Calculated properties

Within r2SCAN+rVV10, Mg2Sb3I [C2/c] is found to have a static dielectric constant for point-charge screening of 10.8. The (100) surface plane of Mo2O3 [Pbca] (on: cation) was studied in r2SCAN+U, where its CO adsorption energy at a metal or metalloid cation site equals -1.18 eV, its H2O adsorption energy at a metal or metalloid cation site equals -1.30 eV and its adsorption energy difference (CO minus H2O) at a metal or metalloid cation site equals 0.12 eV. Within the study of adsorption in HSE06 (starting from r2SCAN's structures), the (100) surface plane of NiPS [P2_13] is found to have an Ead of Cl using HSE06 of -0.57 eV, an E_ads of OH (HSE06) of -0.54 eV and a HSE06 adsorption energy of Cl relative to that of OH of -0.03 eV. Within DFT (r2SCAN), SrMgGe [P4/nmm] is found to have an E_f of -0.64 eV/atom. Within hybrid DFT (HSE06), PbBi2S4 [R-3m] is found to have a theoretical minimum direct band gap of 1.34 eV. CoAs [P63/mmc] was studied in DFT (r2SCAN), where its maximum on-site magnetic moment equals 0.52 μ_B, its magnetization equals 0.00 T, its absolute value of the spin polarization at EF equals 0.00 % and its magnetic energy difference ΔE = E_other − EFM (lowest-energy other order) equals -5 meV per magnetic atom. As measured, HgIn2Se4 (I-4) has a volume of 28.00 Å³/atom (diffraction). HgIn2Se4 [I-42m] was studied in r2SCAN+rVV10, where its average volume per atom equals 28.3 Å3/atom. Zr12Sn2TcSiO32 [Fmm2] was studied in PBE0 (remark: the magnetic order is undecided), where its maximum on-site magnetic moment equals 1.74 μ_B and its magnetization equals 0.07 T.